Na7VO6 in R3; r2SCAN; net spin moment: 0.0 Bohr magnetons per atom
Nb2WCrN4 in Amm2, +2% biaxial strain in the (001) plane, other dimensions held; PBE; net spin moment: 0.2 Bohr magnetons per atom
Nd2FeScO6 in P4/mmm, in the La2FeScO6 lattice; PBEsol; net spin moment: 0.9 Bohr magnetons per atom
Fe4Co8ZnGe3 in R-3m; PBE; net spin moment: 1.4 Bohr magnetons per atom
HfMoWTiO8 in Pm; AM05; net spin moment: 0.1 Bohr magnetons per atom
cubic BaFeO3, +0.5% biaxial strain parallel to (001); PBE; net spin moment: 0.7 Bohr magnetons per atom; vs measured: unstrained BaFeO3 (cubic perovskite, Pm-3m): saturation moment per atom = 0.7 μB (powder, in a saturating field, magnetisation)
LiMn2O4 in Imma; r2SCAN; net spin moment: 1.0 Bohr magnetons per atom
Cr3TlB4 in Pmmm; PBEsol; net spin moment: 0.1 Bohr magnetons per atom